Simulation summary

According to MACE-MPA-0 (machine-learned potential), Ni8PtFe3 in Pmmm (-1.5% biaxial strain parallel to (001)) has a volume of 11 Å³/atom.
According to revPBE+SOC, dihafnium nitride in P42/mnm has a density of states within about 0.2 eV of the Fermi level of 0.423 states/eV per atom.
According to PBE, InMnY4 in F-43m has a lattice constant a of 13.71 Å.
At the PET-MAD-S 1.6 (machine-learned potential) level, BiNb in I41md (+1.6% biaxial strain parallel to (001)) shows a lowest optical phonon at the zone centre (negative if imaginary) of 92.83 cm⁻¹.
According to PBE, Mg2AsBr in R3m (at 4 GPa) has a lowest optical phonon at the zone centre (negative if imaginary) of 48.48 cm⁻¹.
At the MACE-MPA-0 (machine-learned potential) level, cooperite (platinum(II) sulfide) shows a formation energy of -0.4 eV/atom. In experiments on it, the formation enthalpy is -20.18 kcal/mol (298 K).
At the vdW-DF-cx level, CdI2-type palladium ditelluride (remark: doubtful) shows a mean Fermi velocity of 6.321 10⁵ m/s.
According to PBEsol, Pd3Gd in Pm-3m (remark: doubtful) has a density of states within about 0.2 eV of the Fermi level of 0.444 states/eV per atom and a spin polarisation near the Fermi level of -2.78 %.
According to PBE, ordered NbSe1.5Te0.5 in P-6m2 (ordered P3m1 structure with 15% unlike-atom pairs) (remark: doubtful) has a density of states within about 0.4 eV of the Fermi level of 0.731 states/eV per atom.
According to PBE, carbon in Fd-3m (-1% biaxial strain parallel to (111)) has an energy relative to the unstrained cell of 4.544 meV/atom and a mean in-plane stress, positive in tension of -12.85 GPa.
According to PBEsol, Al4P2AsSb in Cm has a hole mass (harmonic mean over directions) of 0.255 m_e, a shear modulus (Hill average) of 38.81 GPa, a Young's modulus (Hill average) of 98.75 GPa, a Poisson's ratio (Hill average) of 0.272 and a Vickers hardness (empirical estimate) of 5.860 GPa.
According to PBE, LaFeB2 in P41 has a lattice constant a of 4.067 Å and a lattice constant c of 14.84 Å.
At the r2SCAN level, NbRuBa2O6 in P4/mmm (+1% biaxial strain parallel to (001)) shows a density of states within about 0.2 eV of the Fermi level of 0.216 states/eV per atom, a spin polarisation near the Fermi level of -71.77 % and a largest spin moment on one atom of 0.951 μB.
According to PBEsol, ordered Cd0.2Zn0.8S in R3m (+1.5% shear, axes [0001] and [1-100]) has an electron effective mass of 0.16 m_e.
At the GW (G₀W₀@PBE) level, hafnium silicate in I-4m2 shows a theoretical smallest direct gap of 6.082 eV.
According to optB88-vdW, potassium hexachloroniobate(V) in I-4m2 has a highest zone-centre vibration of the computed cell of 362.6 cm⁻¹ and an energy relative to the P21 structure of 7.03 meV/atom.
At the r2SCAN level, low-temperature Al11Mn4 (+3.6% biaxial strain parallel to (100)) shows a largest spin moment on one atom of 2.844 μB.
At the PW91 level, wurtzite copper(I) chloride (+1% biaxial strain parallel to (0001)) shows a theoretical smallest direct gap of 0.931 eV. Experiment gives unstrained CuCl (F-43m) a band gap of 3.4 eV (4 K).
According to PET-MAD-S 1.6 (machine-learned potential), ordered Si0.5Ge2.5P4 in Pm has a volume of 23 Å³/atom.
At the PBE+D3(BJ) level, WSTe in R3m (under biaxial strain of +1% in the (0001) plane, other dimensions fixed) shows a theoretical smallest direct gap of 1.476 eV.
According to PBEsol, a sheet of MoTe2 (+1.2% biaxial strain in its plane) has a theoretical band gap of 1.1 eV.
At the r²SCAN+rVV10 level, 1T-tin diselenide in P-3m1 (uniaxial strain ε = +0.5% along [1-100]) shows a theoretical band gap of 0.9 eV. Experiment gives unstrained SnSe2 (P-3m1) a band gap of 1.05 eV (approximate value).
According to PET-OMat-S (machine-learned potential), PtCo6W3Nb3 in Cm has a shear modulus (Hill average) of 102.4 GPa, a Young's modulus (Hill average) of 266.7 GPa, a Poisson's ratio (Hill average) of 0.302, a longitudinal speed of sound in a polycrystal of 5.311 km/s, a transverse speed of sound in a polycrystal of 2.826 km/s and an elastic Debye temperature of 392.5 K.
According to PBEsol, Al5Hf3 in Pmmm has a density of states within about 0.2 eV of the Fermi level of 0.479 states/eV per atom.
At the LDA level, TiHf2SiO8 in I-4m2 shows a hole mass (harmonic mean over directions) of 5.853 m_e.
According to PET-OMat-S (machine-learned potential), BaNaAgSnSe4 in C2 has a volume of 30 Å³/atom.
At the MACE-MPA-0 (machine-learned potential) level, α-Si3N4 in P31c (-1.6% biaxial strain in the (0001) plane) shows an energy relative to the unstrained cell of 7.800 meV/atom and a mean in-plane stress, positive in tension of -7.484 GPa.
According to PBE, Li2KPS4 in I-42m has a bulk modulus of 29 GPa.
According to PBEsol, VInO3 in R3c has a volume of 11 Å³/atom.
At the r2SCAN level, TiW in Cmmm (-3% uniaxial strain along [010]) (remark: without LO-TO splitting) shows a highest zone-center phonon of 242 cm-1.
At the LDA level, cubic GeTe in Fm-3m shows a theoretical band gap of 0.4 eV. In experiments on GeTe (distorted rock salt, R3m), the band gap is 0.6 eV.
At the PBEsol level, Cu2AuBr3 in P3m1 shows a volume of 24 Å³/atom.